DFT results

[DFT-PBEsol] tetragonal LuSbSe in I4/mmm, #139: volume = 23.7 Å³ per atom
[PET-OMAD-S (machine-learned potential)] trigonal Al3In3P4As2 in P3m1, #156: volume = 23.7 Å³ per atom
[DFT-PBEsol] orthorhombic Cs4Cu3Ag in Pmm2, #25: volume = 37.2 Å³ per atom
[DFT-PBEsol] Na2GeMoN4 in I-4, -1.6% uniaxial strain along [001]: volume = 14.1 Å³ per atom
[DFT-PBEsol] orthorhombic SrPb3Se4 in Cmmm, #65: volume = 28.9 Å³ per atom
[DFT-PBEsol] trigonal In3Ga3N4As2 in P3m1, #156: volume = 16.8 Å³ per atom
[DFT (LDA)] trigonal Sn2PtSe6 in P-31m, #162, +1.5% biaxial strain in the (0001) plane: volume = 23.5 Å³ per atom
[DFT-PBEsol] monoclinic VMo2S4 in C2/m, #12 (remark: not the ground state): volume = 15.3 Å³ per atom [observed: volume = 16.03 Å³/atom (diffraction)]